C9H10Br2O (P-1): calculated and measured properties

### Volume
| source | value | notes |
|---|---|---|
| expt. | 11.26 Å³/atom | 150 K, diffraction |
| r2SCAN+rVV10 | 10.76 Å³/atom | calculated |